Calculated properties

When Sb substituting for Te in ZrPtSe3Te in P3m1 (1 in 4) is calculated with r²SCAN+D3(BJ), the a is 3.828 angstrom, the lattice parameter c is 11.54 angstrom, the ⟨dNN⟩ (dopant site, 3-fold coordination) is 2.633 angstrom and the atomic volume change ΔΩ/Ω0 is -1.416 %.

When a neutral O vacancy (VO) (site 2 of 3) in O4Se2Ti3 in C2, #5 (periodic cell with 27 atoms) is calculated with r2SCAN meta-GGA, the calculated E_LUMO − E_HOMO is 0.956 eV.

We ran GLLB-SC on C2HfSi in P3m1, #156 and found that its direction-averaged hole mass mh (harmonic mean) is 1.474 mₑ.

When Ir at the Co position (IrCo) in Co2Zr in Fd-3m, #227 (substitution level 1/16) is calculated with SevenNet-0 (machine-learned potential), the substitution energy is -0.7 eV.

We ran DFT (PBEsol) on Zn at the Al position (ZnAl) in Al12Nb in Im-3, #204 (substitution level 1/24) and found that its electronic density of states near the Fermi level (within about 0.4 eV) is 0.486 states/eV per atom.

We ran PBE+D3(BJ) on alpha-Cl2Mg in R-3m, #166 and found that its V/N is 22 A^3/atom. In experiments on it, the volume is 21.88 Å³/atom (diffraction).

When AgCuNi4Sn2 in R-3m, #166 (biaxial ε∥ = +1.6% in (0001) ∥ {111}_cubic) is calculated with DFT (PBE), the electronic density of states near the Fermi level (within about 0.4 eV) is 0.596 states/eV per atom.

We ran DFT (PBEsol) on ClMg6S5Se6Zn6 in P3m1, #156 (dopant pair: middle) and found that its calculated max. energy gap near EF is 1.296 eV and its calculated E_LUMO − E_HOMO is 0.000 eV.